DFT results

AM05 gives B2 OsZr a cell volume per atom of 17.0 Å^3/atom. When OsZr (Pm-3m) is measured, the volume is 17.37 Å³/atom (diffraction). LDA predicts that Al3GaP4 in #215 has a cell volume per atom of 20.1 Å^3/atom. PET-OMat-S+D3(BJ) (machine-learned potential) gives CLi in #71 (at 8 GPa) a cell volume per atom of 9.7 Å^3/atom. Measurements on CLi (Immm) at ambient pressure find a volume of 11.99 Å³/atom (diffraction). optB86b-vdW gives CrB-type calcium monosilicide a cell volume per atom of 23.3 Å^3/atom. In experiments on CaSi (Cmcm), the volume is 24.22 Å³/atom (diffraction). PBEsol predicts that wurtzite AlN in P63mc (at 4.5 GPa) has a cell volume per atom of 10.3 Å^3/atom. In experiments on AlN (P63mc) at ambient pressure, the volume is 10.43 Å³/atom (diffraction). EAM (force field) predicts that AgAl2Cu in #156 (remark: doubtful: it relaxed to a cell whose proportions differ from the given one's by over 8%) has a cell volume per atom of 15.7 Å^3/atom. PBE predicts that chalcopyrite silver gallium diselenide in #122 has a cell volume per atom of 25.8 Å^3/atom. Experiment gives it a volume of 24.42 Å³/atom (diffraction). PET-OMAD-S (machine-learned potential) predicts that B2 MgTl in Pm-3m has a cell volume per atom of 23.5 Å^3/atom. When it is measured, the volume is 23.88 Å³/atom (diffraction).